Calculated properties

1. CsCl-type RbBr, uniaxial [110] strain of +0.75%: SevenNet-l3i5+D3(BJ) (machine-learned potential) strain energy 0.122 meV/atom, σ (uniaxial, tension positive) 0.147 GPa
2. TeSe (C2, no. 5): revTPSS (remark: doubtful: it includes the strain energy of another functional's geometry) formation energy -0.01 eV/atom
3. Sn2CGe (P3m1, no. 156): DFT-PBEsol V/N 20.1 Å³/atom
4. VNb2TaO8 (Cmm2, no. 35), -1.5% equibiaxial strain in (001), other strain components zero: DFT-PBEsol N(E) within ~0.4 eV of EF 0.473 states/eV per atom, degree of spin polarisation around EF 27.43 %, maximum local spin moment 1.886 Bohr magnetons, strain energy 9.187 meV/atom, mean biaxial stress (tension positive) -8.416 GPa
5. rhombohedral Bi2Se3, at a pressure of 6 GPa: MACE-MPA-0+D3(BJ) (machine-learned potential) V/N 25.6 Å³/atom; vs experiment: Bi2Se3 (R-3m) at ambient pressure: volume 28.38 Å³/atom (diffraction)
6. InSe, 2D slab: DFT (r2SCAN) ionisation energy 6.23 eV
7. ZnGeN2 (R3m, no. 160): DFT-PBE C44 67.85 GPa
8. VGe3 (Pm-3n, no. 223), uniaxial [111] strain of +0.75%: DFT-PBEsol net magnetization 0.38 μ_B/atom
9. NbW (Cmmm, no. 65), in the unit cell of VW: SevenNet-l3i5 (machine-learned potential) lowest zone-center optical phonon frequency (negative if imaginary) 127.7 cm-1
10. In6Ga2Te7S (Amm2, no. 38), uniaxial [100] strain of -2%: r2SCAN+rVV10 (remark: doubtful: the gap is so narrow that the bands may be crossed or inverted) calculated direct band gap 0.134 eV
11. VZr (Pm-3m, no. 221), uniaxial [001] strain of +2.4%: DFT (r2SCAN) calculated band gap 0.00 eV
12. epsilon-FeSi-type NiSi: DFT-PBEsol V/N 11.2 Å³/atom; vs experiment: NiSi (Pnma): volume 12.10 Å³/atom (diffraction)